Cs2KU2Si4O14 (Cmmm): calculated and measured properties

Volume. Calculations give 16.49 Å³/atom with r2SCAN. Experiment gives 16.42 Å³/atom (296 K, diffraction).